rSCAN predicts that defect chalcopyrite CdIn2Se4 [I-4] (remark: doubtful: it includes the strain energy of another functional's geometry) has a formation energy of -0.73 eV atom⁻¹. LDA gives Au₃Sc [P6₃/mmc] (remark: doubtful: it includes the strain energy of another functional's geometry) a formation energy of -0.62 eV atom⁻¹. PBE predicts that In₂CS [R3m] has a formation energy of 0.23 eV atom⁻¹. RPBE predicts that Mg2TiGeO6 [R3] (remark: doubtful: it includes the strain energy of another functional's geometry) has a formation energy of -2.30 eV atom⁻¹. MACE-MPA-0 (machine-learned potential) predicts that Sn₃GeO₄ [P2₁] (remark: doubtful: it includes the strain energy of another functional's geometry) has a formation energy of -1.29 eV atom⁻¹. PET-MAD-S 1.6+D3(BJ) (machine-learned potential) predicts that ZrHfI₈ [P2] has a formation energy of -1.35 eV atom⁻¹. PBEsol predicts that MgZn3S3Se [Amm2] (remark: doubtful: it includes the strain energy of another functional's geometry) has a formation energy of -0.91 eV atom⁻¹. PBE+D3(BJ) gives GaIn₃Se₂S₂ [P3m1] a formation energy of -0.56 eV atom⁻¹. r²SCAN+D3(BJ) predicts that a two-dimensional (2D) nanosheet of monoclinic GaTe (1 layer) has a formation energy of -0.35 eV atom⁻¹. r²SCAN+rVV10 predicts that GeSb₂Se₂Te₂ [R3m] (remark: doubtful: it includes the strain energy of another functional's geometry) has a formation energy of -0.15 eV atom⁻¹. LAK gives CdSbS₂Cl [Pnma] (remark: doubtful: it includes the strain energy of another functional's geometry) a formation energy of -0.82 eV atom⁻¹. MACE-MPA-0 (machine-learned potential) gives NiPd₂RuSi₈ [Cm] a formation energy of -0.28 eV atom⁻¹. rev-vdW-DF2 gives TiHf₂CN₂ [P3m1] (remark: doubtful: it includes the strain energy of another functional's geometry) a formation energy of -1.72 eV atom⁻¹. PBE predicts that Ga₈HfNa [C2/m] (remark: doubtful: it includes the strain energy of another functional's geometry) has a formation energy of -0.08 eV atom⁻¹. SevenNet-l3i5 (machine-learned potential) predicts that Sc4O3S3 [R32] has a formation energy of -2.52 eV atom⁻¹. LDA predicts that AlGaSb₂ [R3m] has a formation energy of -0.13 eV atom⁻¹. PBE+D3(BJ) gives Zn₅CdS₄TeSe [Cm] (remark: doubtful: it includes the strain energy of another functional's geometry) a formation energy of -0.69 eV atom⁻¹. r²SCAN+rVV10 predicts that W₆C₅ [C2/m] (remark: doubtful: it includes the strain energy of another functional's geometry) has a formation energy of 0.11 eV atom⁻¹. LDA predicts that TaYO₄ [P2₁] (remark: doubtful: it includes the strain energy of another functional's geometry) has a formation energy of -3.60 eV atom⁻¹. Measurements on TaYO4 (M' monoclinic, P2/c) find a formation enthalpy of -2067 kJ/mol (powder, 298 K, oxide melt solution calorimetry with literature oxide enthalpies). SevenNet-l3i5+D3(BJ) (machine-learned potential) gives SnPb₃O₄ [Pm] a formation energy of -1.21 eV atom⁻¹. PBE gives NbTaLi₈K₂O₁₀ [P1] (remark: doubtful: it includes the strain energy of another functional's geometry) a formation energy of -2.23 eV atom⁻¹. LDA gives ScInSi2O7 [C2] a formation energy of -3.00 eV atom⁻¹. PBEsol gives CdGeZn2Sn2O8 [C2/m] a formation energy of -1.40 eV atom⁻¹. SevenNet-l3i5 (machine-learned potential) predicts that SbI₃ClF₇ [P1] (remark: doubtful: it includes the strain energy of another functional's geometry) has a formation energy of -1.50 eV atom⁻¹.